formula; symmetry; case; experiment; method; remark; result
ordered Ga₀.₇Al₀.₃; C2/m; (100) slab, film 22.2 angstroms in thickness; -; HSE12s; doubtful; density of states within about 0.2 eV of the Fermi energy 0.315 states/eV per atom
IrPS3Se; P-1; Sb substituting for Se, 1 in 6; -; HSE06+D3(BJ); -; substitutional energy 1.57 eV
Zn2TiSnO6; R3; -; -; optPBE-vdW; -; bulk elastic modulus 169 GPa
KPtO₆I; P312; N substitutional on O, 1 of 18 replaced; -; GGA-PBEsol; -; "net magnetic moment of the simulation cell (spin only) 1 μ_B; highest spin magnetic moment among all atomic sites 0.538 μ_B"
Y5Ge3; P63/mcm; Au substituting for Ge, 1 in 12; -; vdW-DF; -; density of states within about 0.4 eV of the Fermi energy 0.695 states/eV per atom
orthorhombic CdP₂; -; Li substitutional on Cd, 1 of 8 replaced; -; GGA-PBEsol; -; substitutional energy 0.16 eV
Ti4InSiC2; P-6m2; (11-20) surface, 6.1 Å film; -; HSE; doubtful: it includes the strain energy of another functional's geometry; surface formation energy 2.44 J m⁻²
Ga₂Te₅ (gallium telluride); P1̄; -; Ga2Te5 (I4/m): smallest direct gap 1.36 eV (film, optical absorption corrected for scattering); r²SCAN0; -; calculated E_gap 1.58 eV
ordered Sn₀.₅Ge₀.₂₅Si₀.₂₅; P3̄m1; neutral Si-site vacancy, 32-site supercell; -; r²SCAN; -; "mean outward NN displacement Δr around the defect -0.487 Å; maximum displacement of a host atom from its unrelaxed position 2.005 Å"
Pt3TeS4Se; R3; sheet, 2 layers; -; r²SCAN+rVV10; doubtful; CBM depth below vacuum 4.15 eV
YGaF₆ (yttrium gallium fluoride); Fm3̄m; (001) slab, film 8.1 angstroms in thickness; -; SevenNet-l3i5 (machine-learned potential); -; surface formation energy 0.60 J m⁻²
TiAu4; C2/m; Ge substituting for Au, 1 in 24; -; r²SCAN; -; "lattice parameter a 9.142 Å; b-axis length 4.060 Å; lattice parameter c 6.423 Å; mean dopant–neighbour distance over the 12 closest atoms 2.893 Å; volume change per atom 0.321 %"